Computed values

1. SrCaNCl [R-3m]: PET-MAD-S 1.6 (machine-learned potential) formation energy -1.75 eV/atom
2. TaAu2 [P6/mmm]: PET-OMAD-S (machine-learned potential) bulk modulus 213 GPa
3. δ-tungsten mononitride [P-6m2], +5.4% shear strain between [1-100] and [11-20]: optB86b-vdW lowest optical phonon at the zone centre (negative if imaginary) 438.6 cm⁻¹
4. potassium dichloroargentate [R-3m]: DFT (PBEsol) lowest optical phonon at the zone centre (negative if imaginary) 67.75 cm⁻¹
5. chalcopyrite copper indium telluride, -0.5% biaxial strain in the (110) plane: HSE06 hybrid DFT calculated smallest direct gap 1.034 eV, energy relative to the unstrained cell 0.435 meV/atom, mean in-plane stress, positive in tension -0.451 GPa; vs measured: unstrained CuInTe2 (chalcopyrite, I-42d): band gap 0.98 eV
6. Ag2CdSiS4 [Pmn2_1], -1.2% biaxial strain in the (010) plane: HSE06 hybrid DFT calculated smallest direct gap 2.251 eV; vs measured: unstrained Ag2CdSiS4 (Pmn21): band gap 2.56 eV (powder, diffuse reflectance)
7. Ca4Ir2Pt2C3N [Fmmm], on the lattice of Sr4Ir2Pt2C3N: r2SCAN meta-GGA lowest optical phonon at the zone centre (negative if imaginary) 37.77 cm⁻¹
8. PbCd3S4 [I-42m]: HSE06+BSE binding energy of the lowest direct exciton 0.357 eV, energy of the lowest bright exciton 2.573 eV
9. Au3TeSe3Br [R3m]: DFT (PBEsol) (remark: doubtful: it relaxed to a cell whose proportions differ from the given one's by over 8%) hole mass (harmonic mean over directions) 0.986 m_e, highest zone-centre vibration of the computed cell 213.3 cm⁻¹
10. HfRuVSi2 [I-4m2]: DFT-LDA net magnetic moment 0.00 μB/atom
11. ordered Si0.25Ge0.75 [R3m], -1.5% biaxial strain in the (0001) plane: Tersoff (force field) lowest optical phonon at the zone centre (negative if imaginary) 82.10 cm⁻¹
12. TaW4 [I4/m]: DFT (PBEsol) volume 16.0 Å³/atom
13. BaSr2NiO4 [C2/c], at 7.5 GPa: PBEsol+SOC net magnetic moment 0.25 μB/atom
14. Zn4S2SeTe [Pm]: PET-MAD-S 1.6+D3(BJ) (machine-learned potential) shear modulus (Hill average) 29.17 GPa, Young's modulus (Hill average) 76.21 GPa, Poisson's ratio (Hill average) 0.306, longitudinal speed of sound in a polycrystal 4.571 km/s, transverse speed of sound in a polycrystal 2.416 km/s, elastic Debye temperature 286.5 K
15. SrCdWMoO8 [I-4]: r2SCAN meta-GGA calculated smallest direct gap 3.287 eV
16. SbAs3O4F4 [P1]: r2SCAN+D3(BJ) mean electron effective mass 1.37 m_e
17. K4ZnSb2 [R-3m], +1% biaxial strain in the (10-10) plane: r2SCAN meta-GGA energy relative to the unstrained cell 0.841 meV/atom, mean in-plane stress, positive in tension 0.311 GPa
18. ordered Ga0.5Al0.5P0.5Sb0.5 [P-4m2], at 6 GPa: r2SCAN meta-GGA lowest optical phonon at the zone centre (negative if imaginary) 52.21 cm⁻¹, mean lattice thermal conductivity at 300 K 26.65 W/(m K), lattice thermal conductivity across the c axis at 300 K 30.69 W/(m K), lattice thermal conductivity along the c axis at 300 K 18.57 W/(m K), mean lattice thermal conductivity at 300 K with a single isotope of each element 27.38 W/(m K)
19. BeZnBr4 [I222]: rVV10 formation energy -1.16 eV/atom
20. cobalt distannide [Fm-3m]: DFT (PBEsol) density of states within about 0.2 eV of the Fermi level 0.573 states/eV per atom, mean Fermi velocity 5.695 10⁵ m/s
21. ordered CuGaTe0.5Se1.5 [C2]: r2SCAN meta-GGA shear modulus (Hill average) 30.95 GPa, Young's modulus (Hill average) 79.87 GPa, highest zone-centre vibration of the computed cell 238.4 cm⁻¹, energy of mixing from CuGaSe2 and CuGaTe2 in the I-42d structure 13.94 meV/atom, Poisson's ratio (Hill average) 0.290, longitudinal speed of sound in a polycrystal 4.302 km/s
22. VWSi2C4 [P3m1], on the lattice of NbWSi2C4: SG4 density of states within about 0.2 eV of the Fermi level 0.320 states/eV per atom
23. Sr2Mg2PdPtSi4 [C222], +1.5% biaxial strain in the (100) plane: DFT (PBEsol) (remark: without LO-TO splitting) highest zone-center phonon frequency 382 cm-1
24. Y3C [R-3m]: MACE-MPA-0 (machine-learned potential) volume 26.0 Å³/atom